DFT results

r2SCAN meta-GGA predicts that LaIr5Si2 (Immm) has a total magnetic moment per atom of 0.00 Bohr magnetons per atom.
r2SCAN meta-GGA predicts that the (011) facet of CaAl₂Se₄ (Fddd) has a γ_surf of 0.38 J/m^2.
r2SCAN meta-GGA predicts that RbB3O5 (P212121) has a D_calc of 2.92 g/cm^3, an energy above the convex hull of competing phases of -2 meV/atom and an E_coh of 6.31 eV atom⁻¹.
r2SCAN meta-GGA predicts that Hf₆Zn₇ (R-3m) has a bulk modulus of 118 GPa.
r2SCAN meta-GGA gives Ag₂InBSe₄ (I-4) (remark: no self-trapped carrier was found) a self-trapping energy for holes of 0.00 eV.
r2SCAN meta-GGA gives the (0001) facet of Zr₄SiC₂ (P6₃/mmc) a γ_surf of 1.64 J/m^2.
r2SCAN meta-GGA gives Sc₂MnFe₃ (R-3m) an elastic shear modulus of 53 GPa and a Young's modulus of 135 GPa.
r2SCAN meta-GGA predicts that Ba₁₆Zr₃Ti₁₂MoO₄₈ (Cm) has a largest site-resolved magnetic moment of 0.92 Bohr magnetons, a μ0M of 0.00 T and a lowest energy among non-FM spin configurations, referenced to FM of -3 meV per magnetic atom.
r2SCAN+rVV10 gives NaSnN (P6₃mc) a D_calc of 5.01 g/cm^3, an energy above the convex hull of competing phases of -18 meV/atom and an E_coh of 3.36 eV atom⁻¹.
r2SCAN+rVV10 gives Bi₂MnTe₄ (R-3m) a largest site-resolved magnetic moment of 4.47 Bohr magnetons, a μ0M of 0.00 T and a lowest energy among non-FM spin configurations, referenced to FM of -2 meV per magnetic atom. In the lab, it shows an ordered moment of 4.04 μB (for Mn, 10 K, neutron powder diffraction).
the study of adsorption in HSE06+D4 (starting from r2SCAN's structures) gives the (10-10) facet of Sc₃Pd₂In₃ (P-62m) an energy change on oxygen adsorption using the HSE06 hybrid functional with Grimme's D4 dispersion of -2.43 eV.
r2SCAN meta-GGA predicts that La₄NiSi₅O₁₈ (Pm) has a formation energy from the elements of -3.04 eV atom⁻¹.
r2SCAN, an upper bound predicts that SrZrTeO₆ (P312) has a ferroelectric double-well depth of 0.0 meV/atom and a polarisation reversal barrier of 0.0 meV/atom.
HSE06 hybrid DFT gives half-Heusler LiMgSb a computed Eg (direct) of 2.51 eV and a computed band gap with SOC of 1.44 eV.
RPBE predicts that the (130) surface of Zr4CoN2 (Cmcm) has a RPBE ΔE_ads(*H) of -1.03 eV.
r2SCAN meta-GGA gives the (131) surface of ScInS3 (C2/m) a γ_surf of 0.36 J/m^2.